When K2Li2TiSe4 in C222 is calculated with HSE06 hybrid DFT, the computed minimum direct band gap is 2.805 eV and the median energy of optical transitions is 6.526 eV. When InLuCl₆ in C2/c is calculated with rev-vdW-DF2, the computed minimum direct band gap is 3.481 eV. We ran OFR2 on Li₂MgSiSe₄ in I4̄2m and found that its computed minimum direct band gap is 2.621 eV. We ran vdW-DF-C09 on Al5InP2As4 in P3m1 (-1% uniaxial strain along [1-100]) and found that its computed minimum direct band gap is 1.338 eV. We ran DFT (PBEsol) on Pb₇S₅Se₂ in R3̄m (at 6 GPa) (remark: doubtful: the gap is so narrow that the bands may be crossed or inverted) and found that its computed minimum direct band gap is 0.043 eV. In experiments on unstrained AgInSe2 (chalcopyrite, I-42d), the band gap is 1.25 eV. We ran vdW-DF2 on AISe in P4₂/m (-1% uniaxial strain along [100]) and found that its computed minimum direct band gap is 2.444 eV. We ran HSE06 hybrid DFT on SnPb2Si13 in P-42m and found that its computed minimum direct band gap is 0.227 eV. When CsKTi2O12I2 in C2 (+2.4% biaxial strain in the (001) plane) is calculated with DSH, the computed minimum direct band gap is 5.710 eV. When aluminum orthoniobate in P2₁2₁2 (+1% biaxial strain in the (100) plane) is calculated with evGW0@r2SCAN, the computed minimum direct band gap is 4.427 eV. When Ag2HgPbS2Te2 in Aem2 (on the lattice of Ag2HgGeS2Te2) is calculated with HSE06 hybrid DFT, the computed minimum direct band gap is 0.262 eV and the median energy of optical transitions is 1.601 eV. When V₃CuO₈ in C2/m is calculated with r2SCAN meta-GGA (remark: doubtful), the computed minimum direct band gap is 0.521 eV. We ran PBEsol0 on SiGeO₄ in Cmmm and found that its computed minimum direct band gap is 5.637 eV. We ran r2SCAN meta-GGA on Cd₂Cu₂Cs₂Se₃S in Cm and found that its computed minimum direct band gap is 2.344 eV. When AgCuY₂Se₄ in Pm is calculated with PBE0-1/3, the computed minimum direct band gap is 3.673 eV. When SnCaC₂O₆ in R3̄ (+3% biaxial strain in the (0001) plane) is calculated with GW (G₀W₀@HSE06), the computed minimum direct band gap is 6.251 eV. Experimentally, unstrained BaTiO3 (tetragonal, P4mm) has a smallest direct gap of 3.13 eV (single crystal, 298 K, from k^2 extrapolation, optical absorption edge). We ran GW (G₀W₀@PBE) on tetragonal BaTiO3 in P4mm (+2.4% uniaxial strain along [110], other dimensions held) and found that its computed minimum direct band gap is 3.500 eV. We ran HSE06 hybrid DFT on K₂CsAsO₄ in I4̄2m and found that its computed minimum direct band gap is 5.218 eV. We ran LAK on Be₄MgSSe₄ in R3m (+1% biaxial strain in the (10-10) plane) and found that its computed minimum direct band gap is 3.791 eV. When Nb2MoO8 in Cmm2 (at 2.5 GPa) is calculated with DD-RSH-CAM, the computed minimum direct band gap is 3.616 eV. We ran ωB97X on RbKH2S2O6 in P1 (+3% uniaxial strain along [001]) and found that its computed minimum direct band gap is 11.58 eV. We ran r2SCAN0 on Ba4Sr3MgSn4 in Pm and found that its computed minimum direct band gap is 1.229 eV. When Sc4N2Se3 in C2/m is calculated with revTPSS, the computed minimum direct band gap is 1.440 eV. We ran GW (G₀W₀@PBEsol) on Sn₂Al₂BaO₈ in P3̄ and found that its computed minimum direct band gap is 5.107 eV. In the lab, unstrained AuCsBr3 (I4/mmm) shows a band gap of 1.6 eV (optical measurement). We ran r2SCAN meta-GGA on mixed-valence perovskite AuCsBr₃ (-1.6% biaxial strain in the (001) plane) and found that its computed minimum direct band gap is 0.532 eV. When HgCr2O4 (Fd-3m) is measured, the ordered moment is 1.74 μB (for Cr, assuming a single magnetic phase, at a low temperature, by neutron diffraction, on a polycrystal). When HgCr2O4 in I41/amd (-1% biaxial strain in the (100) plane) is calculated with HSE06 hybrid DFT, the computed minimum direct band gap is 3.280 eV, the largest local spin magnetic moment μ_spin is 2.473 μB, the energy difference ΔE with respect to the unstrained lattice is 1.944 meV per atom and the average in-plane normal stress (+ tensile, − compressive) is -2.726 GPa. When Ti₂In₂O₇ in C2/m (+2% biaxial strain in the (001) plane, other dimensions held) is calculated with HLE17, the computed minimum direct band gap is 3.486 eV. We ran DFT-LDA on NbHfLaO₆ in P312 and found that its computed minimum direct band gap is 3.808 eV. In the lab, unstrained BiNbO4 (P-1) shows a band gap of 3.36 eV (powder, diffuse reflectance). When bismuth orthoniobate in Cmc2₁ (+1.5% biaxial strain in the (001) plane) is calculated with TASK, the computed minimum direct band gap is 3.627 eV. We ran MS0 on Ge₂H₆O₂S in Cmcm (-1.5% uniaxial strain along [010]) and found that its computed minimum direct band gap is 3.685 eV. When PbCd4Se5 in Imm2 (-4.5% uniaxial strain along [001], other dimensions held) is calculated with TM, the computed minimum direct band gap is 1.641 eV. When HfMgF₆ in P3̄1c is calculated with HSE06 hybrid DFT, the computed minimum direct band gap is 10.13 eV and the median energy of optical transitions is 15.97 eV. We ran AM05 on Al₂CuS₃I in Cm and found that its computed minimum direct band gap is 1.714 eV.